Computed values

crystal; space group; case; experimental value; functional; remark; result
La4Ir2NCl; R-3m; no spin; -; r2SCAN+D4; -; formation energy -1.18 eV/atom
cesium sodium sulfide (CsNaS); P4/nmm; -; -; HSE06; -; theoretical band gap 3.61 eV
AgCu24Ti3Mo4Se32; I-42m; -; -; r2SCAN; -; volume 21.7 Å³/atom
Cs2SiS3; C2/m; -; -; HSE06; -; theoretical least direct gap 4.11 eV
hafnium molybdenum silicide (Hf2Mo3Si4); P41212; -; -; r2SCAN; -; volume 15.4 Å³/atom
Ga3V(NO2)4(NO3)16; C2; (010) surface; -; r2SCAN+rVV10; perhaps lowered by a distortion; surface energy 0.20 J/m2
calcium tin oxide (Ca2SnO4); Pbam; chromium dopant on a tin site; -; r2SCAN, against HSE06's band edges; -; "defect's donor level, below the conduction-band bottom 2.80 eV; defect's acceptor level, above the valence-band top 2.75 eV; defect's deepest level, from the nearer band edge 1.74 eV"
SrMn2As2; I4/mmm; (001) surface; -; r2SCAN; -; surface energy 0.62 J/m2
Th-Pd compound ThPd; Pnma; -; -; r2SCAN; -; "shear modulus 19 GPa; Young's modulus 54 GPa"
Ni31In; I4/mmm; -; -; r2SCAN; -; "density 9.30 g/cm³; energy above competing phases 27 meV/atom; cohesive energy 4.57 eV/atom; states at Fermi level 1.25 per eV per atom"
Chevrel-phase Mo3S4; -; neutral vacancy on the sulfur sublattice, S-rich; -; r2SCAN; -; formation energy 2.74 eV
Fe-Pd compound Fe3Pd; Fm-3m; (210) facet; -; r2SCAN; -; surface energy 2.18 J/m2
CsMgAlF6; Imma; (211) surface; -; r2SCAN+rVV10; -; surface energy 0.85 J/m2
Na2MgGeO4; I-4; -; -; HSE06; -; formation energy -2.07 eV/atom
scandium tin carbide (Sc3SnC); Pm-3m; -; -; r2SCAN+rVV10; -; bulk modulus 110 GPa
barium bismuth oxide (BaBiO3); Pm-3m; -; BaBiO3 (C2/m): volume = 16.51 Å³/atom (diffraction); r2SCAN; -; volume 16.7 Å³/atom
Li-Ir-Ga compound LiIrGa; P63/mmc; (21-30) facet; -; r2SCAN; -; work function 3.76 eV
HfZr2Se6; P-3m1; -; -; r2SCAN; -; "density 5.75 g/cm³; energy above competing phases 1 meV/atom; cohesive energy 5.23 eV/atom"
Fe2TiO5; C2/c; neutral O vacancy; -; r2SCAN; -; change of the net moment by a vacancy 0.00 μB
SrV4O9; P4/n; -; -; HSE06; -; "theoretical least direct gap 4.02 eV; density 3.80 g/cm³; energy above competing phases 0 meV/atom"
Zr8C4O3; R-3m; (01-15) facet; -; r2SCAN; -; surface energy 1.87 J/m2
Nb-Rh-Pt compound Nb8Rh23Pt; P4/mmm; -; -; r2SCAN; -; formation energy -0.59 eV/atom
ordered Zr1.75Ti0.25MoO12P2; P1; -; -; HSE06; -; "theoretical least direct gap 4.59 eV; theoretical band gap with spin-orbit coupling 4.57 eV; density 3.28 g/cm³; energy above competing phases -1 meV/atom"
cadmium indium bromide (CdInBr3); Pnma; -; -; G0W0 from r2SCAN (with r2SCAN's spin-orbit coupling added); -; "theoretical least direct gap by G0W0 with spin-orbit coupling 3.62 eV; theoretical excess of the least direct gap over the band gap by G0W0 with spin-orbit coupling 0.10 eV"